Calculated properties

PBEsol+D3 predicts that Rb2TeCl4Br2 [I4/mmm] (+1.6% uniaxial strain parallel to [110]) has a calculated band-gap energy of 2.26 eV.
MS-B86bl predicts that Cu2In2SnSb [R3m] has a cell volume per atom of 21.7 A^3/atom.
BLYP predicts that 1T-palladium diselenide [P-3m1] (C2/m before relaxation) has an electronic density of states near the Fermi level (within about 0.2 eV) of 0.411 states/eV per atom and a ⟨vF⟩ of 5.402 10⁵ m/s.
MACE-MPA-0 (machine-learned potential) gives ScNbMnFe [P-43m] an isotropic shear modulus μ (Hill approximation) of 58.37 GPa, a Hill-averaged Young's modulus of 150.8 GPa, a highest zone-center phonon frequency of the computed cell of 234.5 1/cm, an energy relative to the F-43m ordering of 1.791 meV per atom, a νH of 0.292 and a vL (polycrystal) of 5.381 km s⁻¹.
r2SCAN meta-GGA predicts that SnGa4O7 [Pc] has an O-site bond distance averaged over the first neighbor shell of 1.865 Å.
DFT (PBEsol) gives HfIr3 [Pm-3m] a C44 of 228.4 GPa, a νH of 0.266, a vL (polycrystal) of 5.072 km s⁻¹, a speed of sound (shear waves, polycrystal) of 2.864 km s⁻¹ and a Debye temperature (elastic) of 383.7 K.
PET-OMat-S (machine-learned potential) predicts that AuCoO2 [P63/mmc] (-2.25% uniaxial strain along [0001]) has a cell volume per atom of 11.1 A^3/atom.
rev-vdW-DF2 gives P2Se3 (diphosphorus triselenide) [P-3m1] (in the As2Se3 lattice) an isotropic shear modulus μ (Hill approximation) of 13.74 GPa, a Hill-averaged Young's modulus of 32.46 GPa, a C11 of 83.60 GPa, a C12 of 15.01 GPa, a C13 of 2.80 GPa and a C33 of 10.71 GPa.
PET-OMAD-S (machine-learned potential) predicts that Mg2GeSiN4 [I-4] has a cell volume per atom of 11.2 A^3/atom.
rVV10 predicts that C6H10O3 [P32] (remark: doubtful: two programs disagree under rVV10) has a cell volume per atom of 8.3 A^3/atom. Experimentally, it has a volume of 8.81 Å³/atom (180 K, diffraction).
r2SCAN meta-GGA gives Ba2PdIn7 [P-4m2] (remark: doubtful) an electronic density of states near the Fermi level (within about 0.2 eV) of 0.373 states/eV per atom.
rSCAN gives Co4Ni3Pd [P-6m2] a magnetic moment per atom of 1.26 μB per atom.
r2SCAN meta-GGA predicts that Nb3Mn2Ag [P4/mmm] has a C33 of 246.8 GPa, a C44 of 75.94 GPa, a νH of 0.320, a vL (polycrystal) of 5.627 km s⁻¹, a speed of sound (shear waves, polycrystal) of 2.897 km s⁻¹ and a Debye temperature (elastic) of 387.7 K.
mBEEF predicts that Y4RuNi3 [I4/mmm] has an electronic density of states near the Fermi level (within about 0.4 eV) of 0.601 states/eV per atom.
HSE06 hybrid DFT predicts that rock-salt ScSe [Fm-3m] (-4.5% biaxial strain in the (111) plane, other dimensions held) has a calculated band-gap energy of 0.00 eV.
HSEsol predicts that C3H5N9 [P-1] has a calculated minimum direct band gap of 4.732 eV and a harmonic mean of the directional hole effective masses of 5.098 m_0.